Calculated properties

DFT-PBEsol gives CdTiSeO₆ (#149) a static relative permittivity of 20.4.

Measurements on unstrained SrIn2O4 (Pnma) find a static permittivity of 11.2 (polycrystal, infrared reflectivity). DFT-PBEsol predicts that SrIn2O4 (Pnma) (-0.8% biaxial strain in the (001) plane) has a static relative permittivity of 14.0.

r²SCAN+D3(BJ) predicts that Ba₃AsBr₃ (#221) (remark: doubtful) has a static relative permittivity of 11.4.

r²SCAN+D3(BJ)-ATM predicts that NaLi₂VS₂Se₂ (#35) has a static relative permittivity of 4.2.

DFT-PBEsol gives ZnO2 (Pa-3) (+1% biaxial strain in the (110) plane) a static relative permittivity of 10.9.

In experiments on unstrained YVO4 (I41/amd), the static permittivity is 11.03 (polycrystal, microwave TE01δ resonator). DFT-PBEsol gives scheelite-type YVO₄ (uniaxial [001] strain of -2%) a static relative permittivity of 16.5.

DFT-PBEsol predicts that CsHO (Cmc21) (on the lattice of RbHO) has a static relative permittivity of 9.6.

DFT (LDA) predicts that Mg₂SiGeAs₄ (#82) (remark: doubtful) has a static relative permittivity of 13.3.

r²SCAN+D3(BJ)-ATM predicts that K₂RbIrH₆ (#225) has a static relative permittivity of 7.4.

DFT-r2SCAN gives K₃Ag₃P₂ (#166) a static relative permittivity of 12.2.

DFT-r2SCAN gives Rb₂AsOF₅ (#107) (+1% biaxial strain parallel to (110)) a static relative permittivity of 5.0.

Measurements on SiC (phase not stated) find a static permittivity of 9.7 (substrate material). DFT-r2SCAN gives 10H-SiC (P3m1) a static relative permittivity of 9.9.

DFT-PBEsol predicts that YBiO₂Se (#63) has a static relative permittivity of 45.9.

r²SCAN+D3(BJ) gives MgY₂SnO₆ (#148) a static relative permittivity of 18.2.

DFT-PBEsol predicts that AgAlCl₄ (#82) has a static relative permittivity of 4.9.

DFT-r2SCAN predicts that CdZn₅S₄Se₂ (#156) has a static relative permittivity of 9.0.